DFT results

r2SCAN gives a slab model of the (010) surface of C6Hf5Sc (approx. thickness: 10 Å, orientation: {110} (parent cubic basis)) a theoretical electronic band gap of 0.0 eV. HISS predicts that wurtzite AsIn (No. 186) has a theoretical electronic band gap of 0.8 eV. Experimentally, AsIn (wurtzite, P63mc) has a band gap of 0.48 eV (nanostructure, 10 K, polarized photocurrent spectroscopy).